First-principles data

Crystal & Symmetry & Case & Method & Remark & Result & lab value \\
\hline
trigonal GaGeO3 & P-31m, #162 & -2.4% [11-20] uniaxial strain & hybrid DFT (HSE06) & - & theoretical band-gap energy 4.07 eV & - \\
karrooite (MgTi2O5) & Cmcm & - & DFT (r2SCAN) & - & V/N 11.3 Å³/atom & volume = 11.37 Å³/atom (diffraction) \\
Na6OSe2 & P-3m1 & on the lattice of Na6OTe2 & hybrid DFT (HSE06) & - & theoretical band-gap energy 1.96 eV & - \\
monoclinic Ga2HgS2Se2 & C2, #5 & - & evGW0@r2SCAN & - & theoretical lowest direct bandgap 2.454 eV & - \\
hexagonal MoNbTe4 & P-6m2, #187 & - & r2SCAN+rVV10 & - & mass density 7.321 g cm⁻³; average nearest-neighbor distance ⟨d_NN⟩ 2.761 Å; a 3.615 Å; cell parameter along the c axis 14.01 Å; mean Nb-site bond distance (CN = 6) 2.787 Å & - \\
trigonal AuMgNaF6 & P312, #149 & - & hybrid DFT (HSE06) & - & V/N 13.8 Å³/atom & - \\
Ti2TaNbC4 & Pmm2 & - & hybrid DFT (HSE06) & - & ΔE_f -0.92 eV/atom & - \\
CoPd8 & I4/mmm & - & PET-OMat-S (machine-learned potential) & - & bulk elastic modulus 158 GPa & - \\
orthorhombic Ag2Sr2AsPO8 & Amm2, #38 & - & HSE06+BSE & - & binding energy E_b of the lowest-energy direct exciton 0.878 eV; n(589 nm) with excitonic effects 1.866 & - \\
cinnabar-phase CdTe & - & - & DFT (r2SCAN) & - & a 4.559 Å; cell parameter along the c axis 10.48 Å; mass density 6.337 g cm⁻³; average nearest-neighbor distance ⟨d_NN⟩ 2.871 Å & CdTe (F-43m): density = 5.85 g/cm³ (300 K) \\
LiBeP & P63/mmc & - & DD-RSH-CAM & - & theoretical lowest direct bandgap 2.664 eV & - \\
rhombohedral ordered AlP0.75As0.25 & R3m, #160 & -1% (0001) biaxial strain & DFT-PBEsol & - & V/N 20.8 Å³/atom & - \\
tetragonal YBaSe2F & P4/mmm, #123 & - & PBEsol0 & - & theoretical lowest direct bandgap 3.299 eV & - \\
MgSiO3 post-perovskite & Cmcm, #63 & shear strain of +3.38% between the [010] and [100] directions & PBEsol+D3(BJ) & - & elastic strain energy 3.249 meV per atom; shear stress 3.837 GPa & - \\
orthorhombic ScSbGa2O6 & Pcc2, #27 & - & MACE-MPA-0+D3(BJ) (machine-learned potential) & - & ΔE_f -2.29 eV/atom & - \\
rhombohedral KLuO2 & R-3m, #166 & - & DFT (r2SCAN) & - & V/N 17.8 Å³/atom & - \\
monoclinic Zn2AuAg3Mg2Ca2 & C2, #5 & - & DFT (r2SCAN) & - & ΔE_f -0.30 eV/atom & - \\
monoclinic Bi3SbO2Te4 & Cm, #8 & - & DFT-PBEsol & - & bulk elastic modulus 35 GPa & - \\
Ba2AlGeP & P21/m & - & PET-OMAD-S (machine-learned potential) & - & lowest zone-center optical phonon frequency (negative if imaginary) 17.19 cm^-1 & - \\
WO3 & Pbcn & +1% uniaxial strain along [100] & DFT-PBEsol & - & theoretical lowest direct bandgap 1.460 eV & unstrained WO3 (P21/c): smallest direct gap = 3.5 eV (direct optical gap, photoelectrochemical) \\
L10 RhV & - & - & DFT (r2SCAN) & - & V/N 13.4 Å³/atom & volume = 13.58 Å³/atom (diffraction) \\
rhombohedral HfScP2 & R-3m, #166 & - & PET-OMAD-S (machine-learned potential) & without LO-TO splitting & maximum zone-center phonon frequency (no LO-TO splitting) 369 cm^-1 & - \\
LaNbO4 & I41/a & - & GW (G₀W₀@HSE06) & - & theoretical lowest direct bandgap 6.527 eV & LaNbO4 (monoclinic fergusonite, C2/c): band gap = 4.35 eV (powder, UV-vis diffuse reflectance) \\
CrMoNi8 & P4/m & - & SevenNet-l3i5 (machine-learned potential) & - & modulus of rigidity (Hill average) 72.65 GPa; Hill Young's modulus E_H 196.5 GPa; maximum zone-centre vibrational frequency of the computational cell 275.6 cm^-1; enthalpy of mixing ΔH_mix from the I4/m end members MoNi4 and CrNi4 -8.154 meV per atom; VRH Poisson's ratio 0.352; isotropic aggregate V_P 5.914 km s⁻¹ & - \\